1:2 ordered perovskite Ba3MgO9Ta2, at 6 GPa | HSE06+BSE (remark: doubtful: the reference from which the result counts may be unsound) | binding energy of the lowest direct exciton: 0.594 eV
InAl5P2As4 (P3m1), -1.5% biaxial strain in the (0001) plane | r2SCAN+D3(BJ) | hole mass (harmonic mean over directions): 0.309 m_e | median energy of the optical transitions: 4.927 eV
BrHIY (#164) | GW (G0W0 from HSE06) | theoretical band gap: 5.03 eV
NiPdPt2S8 (#2) | r2SCAN+rVV10 | density of states within about 0.4 eV of the Fermi level: 0.243 states/eV per atom
BaGa2GeO6 (#148), R-3 order with 33% unlike pairs | HSE | volume: 14.3 Å³/atom
triclinic Ag2Mo2O7 | r2SCANh | theoretical band gap: 3.13 eV; vs experimental value: band gap 2.63 eV (diffuse reflectance)
Pt4RhV3 (#38), at 16 GPa | r²SCAN | theoretical band gap: 0.00 eV
Ba4Pd2Au (R-3m) | PET-OMAD-S (machine-learned potential) | shear modulus (Hill average): 10.60 GPa | Young's modulus (Hill average): 28.40 GPa | elastic constant C11: 43.58 GPa | elastic constant C12: 21.95 GPa | elastic constant C13: 24.06 GPa | elastic constant C33: 39.23 GPa
GaO6V2 (#12) | r²SCAN | density: 4.692 g/cm³ | mean distance to the nearest neighbour: 1.783 Å | lattice constant a: 9.319 Å | lattice constant b: 3.490 Å | lattice constant c: 6.400 Å | β of the conventional cell: 114.5 °
BrI6Rb (#166) | r²SCAN | mean electron effective mass: 0.29 m_e
YSc2Al2N5 (C2/m), +1% biaxial strain in the (001) plane | r²SCAN | volume: 11.1 Å³/atom
ordered PbS0.5Se0.5, sheet, +1.6% biaxial strain in its plane | CHGNet 0.3.0 (machine-learned potential) | energy relative to the unstrained cell: 1.289 meV/atom | mean in-plane stress, positive in tension: 0.219 N/m